First-principles data

Compound	Space group	System	Method	Remark	Result	measured
Ni$_{5}$Pd(10$\bar{1}$0) surface	P$\bar{6}$2m, #189	11.3 Å film	PBEsol	-	electron work function 4.6 eV	-
MoTi$_{2}$Ge$_{2}$Si$_{4}$	-	slab model of the (001) surface, about 13 Å thick (on the ordered crystal's own axes), with Ni for the outermost Si	r²SCAN	-	theoretical band gap 0.0 eV	-
Al$_{4}$SrBa	F$\bar{4}$3m, #216	Ca-on-Sr substitution, 1 in 4	r²SCAN	-	D(E) averaged from about 0.4 eV below to about 0.4 eV above E$_{F}$ 0.477 states/eV per atom	-
Al$_{2}$Mn(010) surface	Fddd, #70	3.9 Å film	PBEsol+SOC	-	surface energy γ 2.2 J/m2	-
U2Co3Si	P63/mmc	(10-10) surface, 13.1 Å film	rVV10	-	D(E) averaged from about 0.2 eV below to about 0.2 eV above E$_{F}$ 1.602 states/eV per atom; spin polarization near E$_{F}$ 8.82 %; maximum site-projected spin moment 1.323 μ_B	-
Ge3Si5	I-42m	N substituting for Ge (site 1 of 2), 1 in 12	PBEsol	-	theoretical E$_{LUMO}$ − E$_{HOMO}$ 0.000 eV	-
CrPt5	-	(010) film, about 12 Å thick, with Ni for the outermost Pt	r²SCAN	doubtful	electron work function 4.4 eV	-
ZnFe$_{8}$(110) surface	I4/mmm, #139	11.9 Å film	r²SCAN	-	⟨d$_{NN}$⟩ 2.465 angstrom; distance between the top and bottom atomic planes of the slab 10.18 angstrom; minimum nearest-neighbour distance 2.442 angstrom	-
Y2GeCl2	P-3m1	sheet, 1 layer	HSE06+D3	-	cleavage energy E$_{cl}$ 0.2 J/m2	-
Cu2ZnSnS4	I-4	P substituting for Zn, 1 in 4	PBEsol+D3(BJ)	-	theoretical E$_{LUMO}$ − E$_{HOMO}$ 0.000 eV	-
C40 niobium disilicide(11$\bar{2}$0) surface	P6$_{4}$22, #181	8.7 Å film	LDA	-	theoretical band gap 0.0 eV	bulk NbSi2 (P6222): band gap 0 eV (a metal, no gap)
Co$_{3}$Si(010) surface	Cmcm, #63	7.3 Å film	PBEsol	-	magnetic moment 0.8 Bohr magnetons per atom	-